Computed values

Crystal; Space group; System; experiment; Functional; Remark; Calculated band gap E_g [eV]
ordered Mg0.5Zn0.5O; R-3m; -; Mg0.5Zn0.5O (alloy, P63mc): band gap 4.5 eV (film); PBE0@PBE; -; 4.9
PtNi4CuAl6; Pm; +1.5% uniaxial strain parallel to [010]; -; AM05; -; 0.0
GaBNP; P-6m2; +1.6% uniaxial strain parallel to [11-20]; -; PBEsol+D3; doubtful: the gap is so narrow that the bands may be crossed or inverted; 0.1
Pb2ZrTiO6 (PZT 50/50); Pmm2; -; -; rSCAN; -; 2.7